Computed values

SCAN run on CuBiO2 (P4mm) finished: computed band gap = 0.00 eV
GFN1-xTB (tight binding) run on ordered Ga0.75Al0.25N (P3m1), +1% biaxial strain in the (10-10) plane, other dimensions held finished: energy relative to the unstrained cell = 1.864 meV/atom, mean in-plane stress, positive in tension = 2.232 GPa
r²SCAN run on AgCuS (copper silver sulfide) (Cmcm), +2.4% uniaxial strain along [100] finished: energy relative to the unstrained cell = 2.286 meV/atom, uniaxial stress, positive in tension = 1.716 GPa
HSE06+D3(BJ) run on ordered Cd0.5Hg0.5Se0.5Te0.5 (R3m), at 3 GPa finished: computed band gap = 0.43 eV
GGA-PBEsol run on Cu3Se2Te (P3m1), +2% biaxial strain in the (0001) plane finished: volume = 20.9 Å³ per atom
GGA-PBE run on ZrSiC2 (P6_3mc) finished: volume = 13.5 Å³ per atom
r²SCAN+D3(BJ) run on ordered Hf0.75Zr0.25Se2 (C2/m), P-3m1 order finished: lattice constant a = 12.38 Å, lattice constant b = 7.519 Å, lattice constant c = 6.498 Å, density = 6.911 g/cm³, mean distance to the nearest neighbour = 2.664 Å
GGA-PBEsol run on ordered Co2Ge0.5Si0.5 (Pmn2_1) (remark: doubtful) finished: energy of formation = -0.33 eV per atom
LDA run on cubic antiperovskite Na3OCl, -1% biaxial strain in the (001) plane finished: volume = 16.6 Å³ per atom [measured: unstrained Na3OCl (Pm-3m): volume = 18.18 Å³/atom (diffraction)]
GGA-PBE run on BaSrZr2O6 (Fm-3m), at 4 GPa (remark: doubtful) finished: hole mass (harmonic mean over directions) = 1.259 m_e
rev-vdW-DF2 run on HfSnTe4 (P-3m1) finished: volume = 32.7 Å³ per atom
GGA-PBE run on TiTa8AlC6 (P-6m2) (remark: doubtful: it includes the strain energy of another functional's geometry) finished: energy of formation = -0.57 eV per atom